DFT results

According to GGA-PBEsol, CdZn2PBr3 (Pm) has a computed E_g^dir of 1.535 eV.
As measured, unstrained SiS2 (bulk chain structure of edge-sharing tetrahedra, Ibam) has a highest zone-centre phonon of 630 cm⁻¹ (Raman). According to rVV10, orthorhombic SiS2 (Ibam) (-3% uniaxial strain along [100]) (remark: without LO-TO splitting) has a highest Γ-point phonon frequency of 590 cm⁻¹.
At the r²SCAN level, Zn3PCl2I (Pm) shows an E_form of -0.88 eV/atom.
According to r²SCAN, LaTeF (C2/m) has a cell volume per atom of 28.8 Å³ per atom.
According to r²SCAN, Ga5InBSb7 (R3m) has a lowest Γ-point phonon frequency excluding acoustic modes (imaginary reported as negative) of 26.89 cm⁻¹.
At the GGA-PBEsol level, Y3LaSe8 (Cm) shows a one-third of the trace of the high-frequency dielectric tensor of 8.906 and a static refractive index n(0) averaged over directions of 2.984.
According to PET-MAD-S 1.6 (machine-learned potential), HfYSb (P4/nmm) (remark: without LO-TO splitting) has a highest Γ-point phonon frequency of 170 cm⁻¹.
According to MN15-L, Ru2ZrSb (P4/mmm) has a N(E) within ~0.2 eV of E_F of 0.369 states/eV per atom and an average Fermi velocity of 4.498 10⁵ m/s.